Calculated properties

formula, symmetry, system, method, remark, result, measured
Ni, Fm-3m, -, DFT-PBEsol, -, average DOS within approximately ±0.2 eV of the Fermi level 1.644 states/eV per atom; average band velocity magnitude at EF 2.885 10⁵ m/s; spin polarisation of the electronic states near the Fermi level -79.29 %; modulus of rigidity (Hill average) 108.8 GPa; E_Hill 282.0 GPa; c11 318.9 GPa, "shear modulus = 76 GPa (electroformed), Young's modulus = 206 GPa (fcc), C11 = 261 GPa"
Zn4HfSnO8, P2/m, -, SCAN, doubtful: it includes the strain energy of another functional's geometry, formation energy per atom -2.14 eV/atom, -
hexagonal molybdenum phosphide, -, -, rSCAN, -, mean atomic volume 14.4 Å³ per atom, volume = 14.35 Å³/atom (diffraction)
HfTiSi4, Amm2, +1.2% uniaxial deformation along [100], DFT-PBEsol, -, cell length a 3.642 angstrom; length of lattice vector b 3.570 angstrom; length of lattice vector c 13.85 angstrom; mass density 6.249 g/cm3; average nearest-neighbor distance ⟨dNN⟩ 2.531 angstrom; smallest first-neighbour distance of silicon 2.412 angstrom, -
Pd3Cd3As2, Pm, constrained to the Pd3Cd3Sb2 lattice, DFT-PBE, -, DOS(EF) 0.501 states/eV per atom, -
SnGeSi2O8, Immm, external pressure of 12 GPa, rigid-ion Morse (force field), -, mean atomic volume 9.1 Å³ per atom, -
Hf2WVO8, Cmmm, -, CHGNet 0.3.0 (machine-learned potential), -, mean atomic volume 12.2 Å³ per atom, -
SrHgPbSe3, P-6, -, DFT-PBE, -, mass density 5.114 g/cm3; average nearest-neighbor distance ⟨dNN⟩ 2.917 angstrom; cell length a 7.556 angstrom; length of lattice vector c 4.809 angstrom; mean distance between the strontium site and the 6 closest atoms 3.134 angstrom, -
Cu3Mn, Pmmm, (001)-plane biaxial strain: -1.5%, DFT-PBEsol, -, cell length a 2.467 angstrom; length of lattice vector b 3.620 angstrom; length of lattice vector c 5.177 angstrom; mass density 8.818 g/cm3; average nearest-neighbor distance ⟨dNN⟩ 2.467 angstrom; smallest first-neighbour distance of manganese 2.467 angstrom, -
CaC2-type barium peroxide, -, -, GW (G₀W₀@PBE), -, calculated VBM–CBM gap 3.97 eV, -
Mo2S3Se, Pmm2, -, GW (G₀W₀@PBE), -, calculated min. direct gap 1.564 eV, -
Mg2ZrSiO6, R3, -, DFT-r2SCAN, -, conduction-band effective mass 1.20 m_e, -
TiSiO4, Cmmm, "-2.25% uniaxial strain along [100], other dimensions held", DFT-PBE, -, average nearest-neighbor distance ⟨dNN⟩ 1.817 angstrom; smallest first-neighbour distance of titanium 1.910 angstrom; maximum distance from Ti to its first-shell neighbors 2.014 angstrom, -
Mg3Cd2Zn3S8, Cmm2, -, PET-OMat-S (machine-learned potential), -, mean atomic volume 22.7 Å³ per atom, -
CSi4, Imma, -, GFN1-xTB (tight binding), -, mean atomic volume 17.1 Å³ per atom, -
ScSi2NbO8, I-4m2, -, DFT-r2SCAN, -, cell length a 6.496 angstrom; length of lattice vector c 5.921 angstrom; mass density 4.280 g/cm3; average nearest-neighbor distance ⟨dNN⟩ 1.698 angstrom; smallest first-neighbour distance of scandium 2.101 angstrom; maximum distance from Sc to its first-shell neighbors 2.295 angstrom, -
BeSnCTe, I212121, -, TPSS, -, calculated VBM–CBM gap 0.00 eV, -
Bi3Se4Br, C2/m, +1.6% uniaxial deformation along [010], GFN1-xTB (tight binding), -, mean atomic volume 25.2 Å³ per atom, -
AuCuSnBi, P3m1, -, DFT-r2SCAN, -, formation energy per atom -0.01 eV/atom, -
θ-alumina, C2/m, (001)-plane biaxial strain: +4.5%, DFT-PBE, -, calculated min. direct gap 3.819 eV, "unstrained Al2O3 (α, R-3c): band gap = 8.7 eV (single crystal)"
TiZrN2, P-6m2, on the lattice of HfZrN2, PW91, -, average DOS within approximately ±0.2 eV of the Fermi level 0.342 states/eV per atom; average band velocity magnitude at EF 3.662 10⁵ m/s, -
C54 titanium disilicide, Fddd, (001)-plane biaxial strain: +2.25%, WC, -, average DOS within approximately ±0.2 eV of the Fermi level 0.364 states/eV per atom; energy difference ΔE with respect to the unstrained lattice 13.91 meV per atom; mean in-plane stress σ∥ (positive = tensile) 6.672 GPa, -
CuSnO2, P4mm, -3% uniaxial deformation along [100], LDA+SOC, -, average DOS within approximately ±0.2 eV of the Fermi level 0.422 states/eV per atom; average band velocity magnitude at EF 3.414 10⁵ m/s, -
BeCd4Zn3Se8, Pm, -, MACE-MPA-0+D3(BJ) (machine-learned potential), -, formation energy per atom -0.60 eV/atom, -
Mn2NiSi, I-4m2, -, DFT-PBEsol, doubtful, formation energy per atom -0.36 eV/atom, -
K4ZnAsP, R3m, +1.5% uniaxial strain along [11-20], DFT-PBE, -, calculated min. direct gap 0.961 eV, -
antiperovskite Ca3NBi, -, -, SevenNet-0 (machine-learned potential), -, lowest optical-branch frequency at the BZ center (negative for an imaginary mode) 79.35 cm-1, -
3R-gallium selenide, -, (0001)-plane biaxial strain: -0.8%, PBE+D3(BJ), -, mean atomic volume 24.3 Å³ per atom, unstrained GaSe (P63/mmc): volume = 24.24 Å³/atom (diffraction)
WMoS3Se, Cm, "+1.5% biaxial strain parallel to (100), zero out-of-plane strain", r2SCAN+rVV10, doubtful, conduction-band effective mass 0.55 m_e, -
Ca3BaO, Pm-3m, -, SevenNet-0 (machine-learned potential), without LO-TO splitting, highest-frequency Γ mode without LO–TO splitting 182 cm-1, -
In2SbAs, P1, -, PBE+D3(BJ), doubtful: it includes the strain energy of another functional's geometry, formation energy per atom -0.11 eV/atom, -
HfSnO4, Pmma, -, DFT-PBEsol, -, mean atomic volume 20.3 Å³ per atom, -